Simulation summary

FeScGe (P-62m), -0.5% (10-10) biaxial strain
functional: DFT-PBE
volume: 16.0 Å³/atom

B2NP (Pmm2)
functional: GFN1-xTB (tight binding)
remark: doubtful
volume: 11.8 Å³/atom

NaLiTa2S6 (R32)
functional: BLYP
volume: 21.3 Å³/atom

SnPbS2 (R-3m)
functional: DFT-PBE
volume: 25.9 Å³/atom

rhombohedral MoS2
functional: SevenNet-l3i5+D3(BJ) (machine-learned potential)
volume: 17.3 Å³/atom
lab value: volume 17.61 Å³/atom (diffraction)

SnGe (R3m), -1.6% (0001) biaxial strain
functional: PBE+D3
volume: 29.6 Å³/atom

MgZn4O5 (I-4), -1% biaxial strain in the (001) plane
functional: rigid-ion Morse (force field)
volume: 11.7 Å³/atom

Li2SbNbO6 (R-3)
functional: MACE-MPA-0 (machine-learned potential)
volume: 11.0 Å³/atom